{"formula": "hcp Hf", "xc": "GGA-PBE", "V/N [Å³/atom]": 23, "lab value": "volume 22.38 Å³/atom (diffraction)"}
{"formula": "HgCdSTe", "sg": "R3m, rhombohedral", "xc": "GGA-PBEsol", "V/N [Å³/atom]": 30}
{"formula": "cubic Laves phase ZrFe2", "xc": "MACE-MPA-0 (machine-learned potential)", "V/N [Å³/atom]": 15, "lab value": "volume 14.83 Å³/atom (diffraction)"}
{"formula": "Cd5Se4Te", "sg": "I-4m2, tetragonal", "xc": "r2SCAN+rVV10", "V/N [Å³/atom]": 30}
{"formula": "vacancy-ordered double perovskite Rb2TiCl6", "xc": "GGA-PBEsol", "V/N [Å³/atom]": 27, "lab value": "volume 27.13 Å³/atom (diffraction)"}
{"formula": "ZrRuC", "sg": "P-62m, hexagonal", "xc": "GGA-PBE", "V/N [Å³/atom]": 13}
{"formula": "Ag2SnPbI6", "sg": "P4/m", "xc": "GGA-PBE", "V/N [Å³/atom]": 44}
{"formula": "TiSO5", "sg": "Pnma, orthorhombic", "case": "-1% uniaxial deformation along [010]", "xc": "GGA-PBEsol", "V/N [Å³/atom]": 14, "lab value": "unstrained TiSO5 (Pnma): volume 12.95 Å³/atom (298 K, diffraction)"}
{"formula": "Hg2SeTe", "sg": "P3m1, trigonal", "case": "+1% uniaxial deformation along [11-20]", "xc": "SevenNet-0 (machine-learned potential)", "V/N [Å³/atom]": 34}
{"formula": "HfSn3S8", "sg": "R-3m, rhombohedral", "xc": "r²SCAN", "V/N [Å³/atom]": 24}
{"formula": "CdZnSeTe", "sg": "R3m", "xc": "PET-OMat-S (machine-learned potential)", "V/N [Å³/atom]": 30}
{"formula": "CdZn3Se2Te2", "sg": "Pm", "case": "at 0.5 GPa", "xc": "LDA", "V/N [Å³/atom]": 25}
{"formula": "In2Ga3Al3N8", "sg": "Pm, monoclinic", "case": "+1% (100) biaxial strain", "xc": "GGA-PBEsol", "V/N [Å³/atom]": 12}
{"formula": "CoNiSi4", "sg": "R-3m", "xc": "GGA-PBEsol", "V/N [Å³/atom]": 13}
{"formula": "ScAlNb2O8", "sg": "C222", "case": "+2.4% biaxial strain in the (010) plane", "xc": "PET-OMat-S (machine-learned potential)", "V/N [Å³/atom]": 13}
{"formula": "Fe3TlTe3", "sg": "P63/m, hexagonal", "case": "+1% uniaxial deformation along [0001]", "xc": "GGA-PBEsol", "V/N [Å³/atom]": 22, "lab value": "unstrained Fe3TlTe3 (P63/m): volume 22.84 Å³/atom (diffraction)"}
{"formula": "Ru2GeSi", "sg": "P4/mmm, tetragonal", "xc": "MACE-MPA-0 (machine-learned potential)", "V/N [Å³/atom]": 13}
{"formula": "TiCrP", "sg": "P-62m, hexagonal", "xc": "GGA-PBEsol", "V/N [Å³/atom]": 12, "lab value": "volume 12.96 Å³/atom (diffraction)"}
{"formula": "Al5P3As2", "sg": "R3m", "xc": "GGA-PBE", "V/N [Å³/atom]": 22}
{"formula": "MgCuSSe", "sg": "Pmm2, orthorhombic", "xc": "GGA-PBE", "V/N [Å³/atom]": 22}
{"formula": "Fe3Co2O5", "sg": "R-3m, rhombohedral", "case": "-1% uniaxial deformation along [0001]", "xc": "GGA-PBEsol", "V/N [Å³/atom]": 9}
{"formula": "ZnCdGa4Se8", "sg": "C2, monoclinic", "xc": "GGA-PBEsol", "V/N [Å³/atom]": 24}
{"formula": "Mg2La", "sg": "Cmcm", "xc": "r²SCAN", "V/N [Å³/atom]": 28, "lab value": "Mg2La (Fd-3m): volume 28.49 Å³/atom (295 K, diffraction)"}
{"formula": "HfZr2TiO8", "sg": "C222, orthorhombic", "case": "+2% (001) biaxial strain", "xc": "PET-OMAD-S (machine-learned potential)", "V/N [Å³/atom]": 14}
{"formula": "BeGeP2", "sg": "I-42d, tetragonal", "xc": "RPBE", "V/N [Å³/atom]": 18}
{"formula": "Ni3Pd", "sg": "P-3m1, trigonal", "xc": "PET-OMat-S (machine-learned potential)", "V/N [Å³/atom]": 12}
{"formula": "Na2HOI", "sg": "Pnma, orthorhombic", "xc": "GGA-PBEsol", "V/N [Å³/atom]": 24}
{"formula": "SnSiGe2", "sg": "I-42d", "xc": "GGA-PBEsol", "V/N [Å³/atom]": 25}
{"formula": "Sb2IrAlO6", "sg": "Pmm2, orthorhombic", "xc": "rev-vdW-DF2", "V/N [Å³/atom]": 12}
{"formula": "KLiTaNbO6", "sg": "R3", "xc": "r²SCAN", "V/N [Å³/atom]": 12}
{"formula": "ZnS", "sg": "P63mc", "case": "started as P63mc (form 1)", "xc": "GGA-PBE", "V/N [Å³/atom]": 21, "lab value": "ZnS (16-layer polytype, P63mc): volume 19.78 Å³/atom (diffraction)"}
{"formula": "Co3NiSi8", "sg": "R-3m, rhombohedral", "xc": "GFN1-xTB (tight binding)", "V/N [Å³/atom]": 14}